Simulation summary

| formula | symmetry | system | method | remark | result | lab value |
|---|---|---|---|---|---|---|
| BaMnO3 | R3m | +4.5% biaxial strain in the (0001) plane, other dimensions held | PBEsol | doubtful | directionally averaged hole effective mass (harmonic mean) 3.527 m_e | - |
| monoclinic ordered AlTa0.5Nb0.5O4 | Cm | biaxial ε_∥ = +1.5%, (001) plane | PBE | doubtful | directionally averaged hole effective mass (harmonic mean) 3.123 m_e | - |
| rhombohedral scandium orthoaluminate | R3 | R3 atomic arrangement with 71% mixed pairs | PBE | - | directionally averaged hole effective mass (harmonic mean) 1.200 m_e | - |
| tausonite (strontium titanium oxide) | - | - | LDA | doubtful | directionally averaged hole effective mass (harmonic mean) 1.155 m_e | - |
| monoclinic lithium metathiogermanate | Cc | under +1.12% shear between [001] and [010] | PBE | doubtful | directionally averaged hole effective mass (harmonic mean) 0.832 m_e | - |
| cubic CsPbBr3 | Pm-3m | +0.8% uniaxial strain along [111] | PBEsol | - | directionally averaged hole effective mass (harmonic mean) 0.134 m_e; energy relative to the unstrained structure 0.096 meV atom⁻¹; σ (uniaxial, tension positive) 0.091 GPa | unstrained CsPbBr3 (Pnma): hole mass 0.24 m_e (single crystal, angle-resolved photoelectron spectroscopy) |
| HgSnBr6 | - | sheet | PBE | doubtful | directionally averaged hole effective mass (harmonic mean) 2.642 m_e | - |
| monoclinic MoCrO6 | Pm | - | LDA+U | doubtful: it relaxed to a cell whose proportions differ from the given one's by over 8% | directionally averaged hole effective mass (harmonic mean) 2.670 m_e | - |
| trigonal silver aluminum disulfide | P3m1 | - | r2SCAN | - | directionally averaged hole effective mass (harmonic mean) 0.788 m_e | - |
| SnGeSeTe | Pmn21 | +3% biaxial strain in the (010) plane | vdW-DF-C09 | - | directionally averaged hole effective mass (harmonic mean) 0.293 m_e | - |
| tetragonal ordered PbZr0.5Ti0.5O3 | P4mm | +2.4% (001) biaxial strain, out-of-plane dimension fixed | PBEsol | - | directionally averaged hole effective mass (harmonic mean) 0.574 m_e; energy relative to the unstrained structure 13.87 meV atom⁻¹; average in-plane stress (σ_xx + σ_yy)/2 (tensile > 0) 6.918 GPa | - |
| hexagonal ordered ScGa0.5Al0.5O3 | P-6m2 | -3% (0001) biaxial strain, out-of-plane dimension fixed | r2SCAN | - | directionally averaged hole effective mass (harmonic mean) 1.172 m_e | - |